First-principles data

[r²SCAN+U] MgMnB2O5 in P-1, at 600 K: a-axis lattice thermal conductivity = 3.2 W m⁻¹ K⁻¹, κ_L along b = 2.8 W m⁻¹ K⁻¹, lattice thermal conductivity κ_l in the c direction = 2.6 W m⁻¹ K⁻¹
[r²SCAN+U] Co1 Mg14 Mn1 O16 in P4/mmm (remark: without LO-TO splitting): highest phonon wavenumber at q = 0 (without LO–TO splitting) = 630 cm⁻¹
[r²SCAN+rVV10] U2O3Cl4 in C2/m: maximum phonon frequency = 810 cm⁻¹, highest zone-center longitudinal optical phonon frequency = 783 cm⁻¹
[r2SCAN] Ag2 O8 Sr5 in I4/mmm: cell volume per atom = 15.0 Å³/atom
[HSE06 + spin-orbit coupling] Cu2 Se3 Si1 in Cmc2_1, mobile electrons: thermopower at room temperature for a doping level of 1e+18 cm⁻³ = -384 μV K⁻¹, thermopower at room temperature for a doping level of 1e+19 cm⁻³ = -234 μV K⁻¹, thermopower at room temperature for a doping level of 1e+20 cm⁻³ = -129 μV K⁻¹, thermopower at room temperature for a doping level of 1e+21 cm⁻³ = -39 μV K⁻¹
[r²SCAN+U] Cr1 Ga1 O6 W1 in P4_2nm, 600 K: lattice thermal conductivity κ_L = 5.4 W m⁻¹ K⁻¹, lattice contribution to thermal conductivity in the isotopically pure limit = 5.4 W m⁻¹ K⁻¹, κ_ph with boundary scattering for 100 nm grains = 4.0 W m⁻¹ K⁻¹, phononic thermal diffusivity = 1.5 mm²/s, volumetric heat capacity at constant volume = 3.64 MJ/(m³ K), heat-capacity-weighted anharmonic linewidth-to-frequency ratio in percent = 3.9
[r2SCAN] Br1 Cl1 Eu2 F2 in P4mm, 300 K: median group velocity v_g of the heat carriers in the direction of maximum thermal conductivity = 1.5 km/s, median phonon scattering time for heat-carrying modes in the direction of best heat conduction = 6.4 ps
[HSE06 + spin-orbit coupling] KMgH9C2O10 in P-1, mobile electrons: thermopower at 600 K for a doping level of 1e+18 cm⁻³ = -515 μV K⁻¹, thermopower at 600 K for a doping level of 1e+19 cm⁻³ = -319 μV K⁻¹, thermopower at 600 K for a doping level of 1e+20 cm⁻³ = -140 μV K⁻¹
[HSE06 + spin-orbit coupling] CaAgAsO4 in Cmcm, electrons: maximum power factor divided by relaxation time at room temperature = 2.6 ×10¹⁰ W/(m K² s), maximum power factor divided by relaxation time at 600 K = 7.3 ×10¹⁰ W/(m K² s), maximum power factor divided by relaxation time at 900 K = 13 ×10¹⁰ W/(m K² s)
[HSE06 + spin-orbit coupling] CuIn4SbS8 in R3m: intrinsic electron or hole concentration at room temperature = 2.3e+16 per cm³, intrinsic electron or hole concentration at 600 K = 1.8e+18 per cm³, intrinsic electron or hole concentration at 900 K = 8.7e+18 per cm³
[r²SCAN+rVV10] Sr2CaTe3 in P-3m1: phonon free energy at 50 K = 19 meV atom⁻¹, phonon free energy at 100 K = 12 meV atom⁻¹, phonon free energy at 200 K = -16 meV atom⁻¹, phonon free energy at 298 K = -55 meV atom⁻¹, phonon free energy at 600 K = -222 meV atom⁻¹, phonon free energy at 1000 K = -502 meV atom⁻¹
[r²SCAN+rVV10 and r²SCAN] Ag2 Al2 S1 Te3 in C2 (remark: signs depend on the cell's orientation): piezoelectric coefficient e34 = 0.13 C m⁻², piezoelectric coefficient e36 = 0.10 C m⁻²
[HSE06 + spin-orbit coupling] Pt3 Rb2 S4 in Fmmm, valence-band holes: peak thermoelectric power factor per relaxation time at room temperature for a thermopower magnitude of 100 μV/K or more = 4.1 ×10¹⁰ W/(m K² s)
[r²SCAN and HSE06] Ag1 F6 Pt1 in P-1: ε_∞ = 3.70, ionic contribution to the dielectric constant = 2.77, real part of the refractive index = 1.92, birefringence δ = 0.228, reflectivity below the band gap = 0.100, electronic polarizability = 12.3 Å³ per formula unit
[r²SCAN+rVV10] Be1 Cd1 Te2 in I-42d: energy above the convex hull = 18 meV atom⁻¹, cohesive energy (E_coh) = 3.03 eV/atom, theoretical density = 5.63 g cm⁻³, DFT+SOC formation energy = -0.462 eV/atom
[r²SCAN + spin-orbit coupling] Cs2 Ni3 Se4 in Fmmm, valence-band holes (remark: The undoped crystal's own electrons and holes change the coefficient by 10 μV/K or more up to 10¹⁸ per cm³ at 600 K and up to 10¹⁹ at 900 K, and the second set's often at heavier doping and lower temperature too. Those values, of which some even have their sign reversed, hang on the gap, and on giving electrons and holes the same relaxation time. r2SCAN usually makes a gap too narrow. HSE06 gives these bands a gap of 1.93 eV): thermopower at 900 K for a doping level of 1e+18 cm⁻³ = -150 μV K⁻¹, thermopower at 900 K for a doping level of 1e+19 cm⁻³ = 239 μV K⁻¹, thermopower at 900 K for a doping level of 1e+20 cm⁻³ = 341 μV K⁻¹, thermopower at 900 K for a doping level of 1e+21 cm⁻³ = 147 μV K⁻¹
[r2SCAN] cobaltite (cobalt sulfarsenide): cell volume per atom = 14.3 Å³/atom; vs lab value: volume 14.51 Å³/atom (diffraction)
[r²SCAN+U] Nb1 O4 V1 in P2/c, 300 K: a-axis lattice thermal conductivity = 11 W m⁻¹ K⁻¹, κ_L along b = 7.9 W m⁻¹ K⁻¹, lattice thermal conductivity κ_l in the c direction = 14 W m⁻¹ K⁻¹
[r²SCAN + spin-orbit coupling] As2 Sr1 Zn2 in P-3m1 (remark: The undoped crystal's own electrons and holes change the coefficient by 10 μV/K or more up to 10¹⁹ per cm³ at 900 K, and the second set's often at heavier doping and lower temperature too. Those values hang on the gap, and on giving electrons and holes the same relaxation time. r2SCAN usually makes a gap too narrow. HSE06 gives these bands a gap of 1.05 eV): undoped conductivity σ divided by scattering time τ at room temperature = 8.9e-06 ×10¹⁸ per Ω m s, undoped conductivity σ divided by scattering time τ at 600 K = 0.012 ×10¹⁸ per Ω m s, undoped conductivity σ divided by scattering time τ at 900 K = 0.16 ×10¹⁸ per Ω m s
[r2SCAN] Ba3 O20 Si4 Te1 Zn6 in C2/m (remark: has imaginary modes): largest imaginary phonon frequency = -19 cm⁻¹, maximum phonon frequency = 1060 cm⁻¹, highest zone-center longitudinal optical phonon frequency = 1060 cm⁻¹
[r2SCAN] Ag1 Al2 Cu1 Se4 in I-42m: mean onsite force constant of the silver atoms = 58 N/m, mean onsite force constant of the copper atoms = 59 N/m, mean onsite force constant of the aluminum atoms = 156 N/m, mean onsite force constant of the selenium atoms = 140 N/m
[r²SCAN + spin-orbit coupling] Ag2 Ba1 Ge1 S3 Se1 in P1, mobile electrons (remark: The undoped crystal's own electrons and holes change the coefficient by 10 μV/K or more up to 10¹⁸ per cm³ at 900 K, and the second set's often at heavier doping and lower temperature too. Those values hang on the gap, and on giving electrons and holes the same relaxation time. r2SCAN usually makes a gap too narrow. HSE06 gives these bands a gap of 1.46 eV): maximum power factor divided by relaxation time at room temperature = 4.9 ×10¹⁰ W/(m K² s), maximum power factor divided by relaxation time at 600 K = 14 ×10¹⁰ W/(m K² s), maximum power factor divided by relaxation time at 900 K = 25 ×10¹⁰ W/(m K² s)
[r²SCAN + spin-orbit coupling] F6 O4 Pb1 Zr3 in Fm-3m, mobile electrons: thermopower at room temperature for a doping level of 1e+18 cm⁻³ = -657 μV K⁻¹, thermopower at room temperature for a doping level of 1e+19 cm⁻³ = -459 μV K⁻¹, thermopower at room temperature for a doping level of 1e+20 cm⁻³ = -264 μV K⁻¹, thermopower at room temperature for a doping level of 1e+21 cm⁻³ = -85 μV K⁻¹
[r2SCAN] Y3SbO7 in Cmcm: per cent change in a-axis length for a unit-cell volume change of 1 per cent = 0.41, per cent change in b-axis length for a unit-cell volume change of 1 per cent = 0.31, percent change in lattice parameter c per 1% change in volume = 0.28
[r²SCAN + spin-orbit coupling] BOS in P1, holes (remark: The undoped crystal's own electrons and holes change the coefficient by 10 μV/K or more up to 10¹⁸ per cm³ at 900 K, and the second set's often at heavier doping and lower temperature too. Those values hang on the gap, and on giving electrons and holes the same relaxation time. r2SCAN usually makes a gap too narrow. HSE06 gives these bands a gap of 2.17 eV): thermopower at 900 K for a doping level of 1e+18 cm⁻³ = 632 μV K⁻¹, thermopower at 900 K for a doping level of 1e+19 cm⁻³ = 446 μV K⁻¹, thermopower at 900 K for a doping level of 1e+20 cm⁻³ = 254 μV K⁻¹, thermopower at 900 K for a doping level of 1e+21 cm⁻³ = 99 μV K⁻¹
[r²SCAN+rVV10] Cd1 Hg1 Mg2 Se4 in I-42m: average Mg vibrational frequency ω_av = 248 cm⁻¹, average Hg vibrational frequency ω_av = 59 cm⁻¹, average Cd vibrational frequency ω_av = 100 cm⁻¹, average Se vibrational frequency ω_av = 141 cm⁻¹
[r2SCAN] BaZn3(BO3)2F2 in P-3, at 600 K: frequency below which phonons contribute 50% of κ_L in 100 nm grains = 59 cm⁻¹, frequency below which phonons contribute 90% of κ_L in 100 nm grains = 342 cm⁻¹
[r2SCAN] Cu2 Ga1 Sr1 in R-3m: phonon free energy at 50 K = 24 meV atom⁻¹, phonon free energy at 100 K = 18 meV atom⁻¹, phonon free energy at 200 K = -6 meV atom⁻¹, phonon free energy at 298 K = -41 meV atom⁻¹, phonon free energy at 600 K = -193 meV atom⁻¹, phonon free energy at 1000 K = -455 meV atom⁻¹
[r²SCAN+rVV10 and r²SCAN] Hf2 S3 Se3 in Pm: Frohlich constant for electrons = 0.711, binding energy of the electron polaron = 19 meV, m*_pol (electron) = 0.59 m0, dimensionless Fröhlich hole–phonon coupling constant = 0.561, binding energy of the hole polaron = 15 meV, hole-polaron mass m_pol = 0.54 m0
[r2SCAN] Bi1 La1 O8 V2 in I-4m2: average La vibrational frequency ω_av = 141 cm⁻¹, average Bi vibrational frequency ω_av = 76 cm⁻¹, average V vibrational frequency ω_av = 418 cm⁻¹, average O vibrational frequency ω_av = 399 cm⁻¹
[r²SCAN+rVV10] Fe2 S1 Se1 in P4mm, 600 K: cubic anharmonicity of the forces at classical thermal amplitudes as a percentage of the harmonic term = 30, four-phonon percentage of the total scattering rate of heat-carrying phonons = 45, percent of lattice heat conduction due to interband phonon tunneling = 4
[r2SCAN] Ge1 S4 Zn2 in I-42m, 300 K: a-axis lattice thermal conductivity = 10 W m⁻¹ K⁻¹, κ_L along b = 10 W m⁻¹ K⁻¹, lattice thermal conductivity κ_l in the c direction = 17 W m⁻¹ K⁻¹